Formula & Symmetry & Case & Functional & Remark & Result & lab value \\
\hline
Er₂SrO₄ & Pnma, #62 & - & r²SCAN & - & maximum directional lattice thermal conductivity at room temperature from the Boltzmann transport equation with r2SCAN 9.27 W/mK; r2SCAN isotope effect P = (κ_pure − κ_nat)/κ_nat on the lattice thermal conductivity at room temperature 0.57 % & - \\
GeO2 & I-43m & - & r²SCAN & - & D_calc 2.89 g/cc; E_hull (compound itself excluded from the hull) 96 meV per atom; cohesive energy 4.91 eV atom⁻¹ & GeO2 (rutile, P42/mnm): cohesive energy = 340.9 kcal/mol, or 4.928 eV per atom; GeO2 (tetragonal, P42/mnm): density = 6.24 g/cm³ \\
clinopyroxene MgGeO3 & C2/c & gap: HSE06, wavelength: 1550, height: 310 & MPB, on r2SCAN+U with the gap of HSE06 & - & minimum center-to-center spacing of two waveguides at a wavelength of 1550 nm 3618 nm & - \\
inverse trirutile WCr₂O₆ & P4₂/mnm, #136 & temperature: 300 & Boltzmann equation in the hybrid HSE06 & - & mean relative phonon linewidth at room temperature (BTE, HSE06) 0.97 %; wave-like tunneling fraction of κ_L at room temperature from the Boltzmann transport equation with HSE06 1.64 % & - \\
SbAs3Te6 & P21/m & - & r2SCAN+rVV10 & - & shear modulus G 9 GPa; Young modulus 23 GPa & - \\
Cu2ZnGeTe2Se2 & C2 & - & r2SCAN+rVV10 & - & shear modulus G 28 GPa; Young modulus 73 GPa & - \\
Cu2In2TeS3 & C2 & - & AMSET without the carriers' screening of phonons (r2SCAN's bands fitted to HSE06's, with spin-orbit coupling) & - & μ_e (AMSET, 600 K) 280 cm2/V·s; n-type Seebeck coefficient S (10¹⁹ cm⁻³, 600 K, AMSET) -161 μV K⁻¹; AMSET electron mobility along the second-best axis at 600 K 285 cm2/V·s; electron POP scattering rate at 600 K (undoped crystal) 35.5 per ps; Fröhlich scattering fraction for electrons in the impurity-free crystal at 600 K 94 %; n-type electrical conductivity from AMSET at a carrier density of 10¹⁹ cm⁻³ and T = 600 K 303 S/cm & - \\
ordered inverse spinel SnZn₂O₄ & P4₁22, #91 & - & r²SCAN & - & atomic volume 11.6 Å3/atom & - \\
MnSnSb & Fmmm & - & r²SCAN & - & highest magnetic moment on any atom 3.78 μB; magnetization 0.00 T; spin polarization ratio at the Fermi energy (absolute value) 0.00 %; energy change from FM to the most stable non-FM ordering -45 meV per magnetic atom & - \\
ZnAl10O16 & R3m & - & r2SCAN0 & - & static dielectric constant 8.1 & - \\
V7Mo & R-3m & - & r2SCAN, with independent particles & - & 193 nm k value of the film 2.37; index of refraction of the film at 193 nm 0.69; thickness for OD 3 at 193 nm 48 nm & - \\
(11-20) Ir₃HoGe₇ surface & R-3c, #167 & - & r2SCAN+rVV10 & - & surface energy 1.61 J/m2 & - \\
Nd3Bi2Se & P-3m1 & - & r2SCAN+rVV10 & - & formation energy -1.51 eV atom⁻¹ & - \\
MgZrF6 & Fm-3m & - & r²SCAN & - & net spin moment 0.00 μ_B/atom & - \\
Ni₃Se₈ & R-3, #148 & - & r²SCAN & - & bulk modulus 62 GPa & - \\
Li2NiO2 & P-3m1 & - & r2SCAN+U & - & formation energy -1.71 eV atom⁻¹ & - \\
Sr4As2O & I4/mmm & (001) surface & r2SCAN+rVV10 & - & ionisation energy 3.24 eV & - \\
Ba₅SbI₄ & I4/m, #87 & - & r2SCAN+rVV10 & - & shear modulus G 13 GPa; Young modulus 34 GPa & - \\
CaSe & P63/mmc & - & HSE06 & - & calculated min. direct gap 3.40 eV; D_calc 3.08 g/cc & CaSe (Fm-3m): density = 3.82 g/cm³; CaSe (phase not stated): smallest direct gap = 4.9 eV (2 K, at X) \\
(110) Fe₆SiB₂ surface & Immm, #71 & - & r²SCAN & - & surface energy 2.28 J/m2 & - \\
ZnMg₃O₄ & Pm-3m, #221 & - & r²SCAN & - & net spin moment 0.00 μ_B/atom & - \\
Ti₃MgLa₂Sr₂O₁₂ & P1, #1 & - & r2SCAN+rVV10 & - & net spin moment 0.00 μ_B/atom & - \\
Cr₂SiO₄ & Fddd, #70 & - & r2SCAN+rVV10 & - & atomic volume 10.7 Å3/atom & volume = 10.89 Å³/atom (diffraction) \\
Zr2TiN3 & Immm & - & r²SCAN & - & D_calc 6.68 g/cc; E_hull (compound itself excluded from the hull) 64 meV per atom; cohesive energy 6.95 eV atom⁻¹; DOS(E_F) 0.38 per eV per atom & - \\
CuRhZr & Pnma, #62 & - & isotropic Eliashberg theory in r2SCAN & - & T_c (isotropic Migdal–Eliashberg) 0.5 K & - \\
K2AgSb & Cmcm & - & r²SCAN & - & atomic volume 34.2 Å3/atom & K2AgSb (C2221): volume = 33.97 Å³/atom (diffraction) \\
NbCa₂N₂ & P-3m1, #164 & - & r2SCAN+rVV10 & - & net spin moment 0.00 μ_B/atom & - \\
BiSrSe₂F & Pmn2₁, #31 & - & HSE06 & - & calculated E_g 1.03 eV & - \\
CuSc₂Si₂ & P4/mbm, #127 & - & r²SCAN & - & calculated E_g 0.00 eV & - \\
PdZnLa₂O₆ & P2₁/c, #14 & - & r²SCAN & - & shear modulus G 60 GPa; Young modulus 159 GPa & - \\
FeTcDy & Imma, #74 & - & r²SCAN & 4f moments left out & net spin moment 0.00 μ_B/atom & - \\
Te2O5 & P21 & - & derived from HSE06, and from the Bethe-Salpeter equation (on r2SCAN's bands, from G0W0's gap), with any spin-orbit correction & - & E_opt (lowest bright exciton, with any SOC correction) 3.73 eV & - \\